Calculated properties

1. karrooite (MgTi2O5): PBE0 isotropic shear modulus 81.9 GPa, isotropic Young's modulus 214 GPa, isotropic Poisson's ratio 0.305, elastic constant C11 338 GPa, elastic constant C12 160 GPa, elastic constant C13 116 GPa [lab value: Young's modulus 250 GPa (298 K)]
2. alpha-CsCl: PBE+D3 isotropic shear modulus 9.78 GPa, isotropic Young's modulus 24.6 GPa, isotropic Poisson's ratio 0.258, elastic constant C11 35.4 GPa, elastic constant C12 7.7 GPa, elastic constant C13 7.7 GPa [lab value: shear modulus 10.14 GPa (CsCl type, 286 K, Hill average from single-crystal constants, ultrasonic pulse), Young's modulus 25 GPa, Poisson's ratio 0.27, C11 36.4 GPa (cubic, 298 K), C12 8.82 GPa (CsCl type, single crystal, 298 K, adiabatic)]
3. Ce3Ga3Ge2O10S3 [P-62c]: PBEsol lattice constant a 10.063 Å, lattice constant c 7.328 Å
4. Nb2CAs MAX phase [P63/mmc]: PET-MAD, Reuss's bound at 300 K, on a structure that the potential relaxed and DFT didn't bulk modulus 183 GPa [lab value: bulk modulus 224 GPa (MAX phase)]
5. L21 Rh2MnGe: PET-OMATPES (a learned potential that was trained on r2SCAN), at its own relaxed structure and not DFT's energy of formation -0.63 eV per atom
6. rock-salt PbSe: RPBE bulk modulus 41 GPa [lab value: bulk modulus 47.9 GPa (rock salt, 298 K, high-pressure neutron powder diffraction)]
7. Cs2MgSn3Se8 [P212121]: r2SCAN+rVV10, corrected for spin-orbit coupling energy of formation -0.89 eV per atom
8. Cr2AlC MAX phase [P63/mmc]: AM05 net moment 0.00 μB per atom
9. ErBiW2O9 [Pnma], r2SCAN-optimized structure: PBE0 (remark: 4f levels left out) computed least direct gap 5.10 eV
10. tetragonal CeC2: LAK volume 16.7 Å³ per atom [lab value: volume 16.21 Å³/atom (diffraction)]
11. Ni2TiIn [Fm-3m]: r2SCAN+D4 spin moment of Ni 0.00 μB, spin moment of Ti 0.00 μB
12. Tl2Cd2(SO4)3 [P213]: SCAN energy of formation -1.49 eV per atom
13. D022 VNi3 [I4/mmm]: rVV10 spin moment of V 0.00 μB, spin moment of Ni 0.00 μB
14. Sr2PbO4-type Cd2SnO4, r2SCAN-optimized structure: G0W0 from PBE computed band gap 1.84 eV
15. α-Fe2O3: BEEF-vdW elastic constant C33 251 GPa, elastic constant C44 59.2 GPa, elastic constant C66 74.1 GPa [lab value: C33 299.2 GPa (single crystal, 298 K, ultrasonic), C44 85 GPa (hematite, single crystal), C66 93.5 GPa (hematite, single crystal)]
16. AgI [F-43m]: PBE0 (remark: of the electrons alone, at long wavelengths) refractive index 2.05, birefringence 0.000 [lab value: refractive index 2.22 (sphalerite, at 589 nm); AgI (iodyrite, P63mc): size of the birefringence 0.01 (single crystal, at 589 nm)]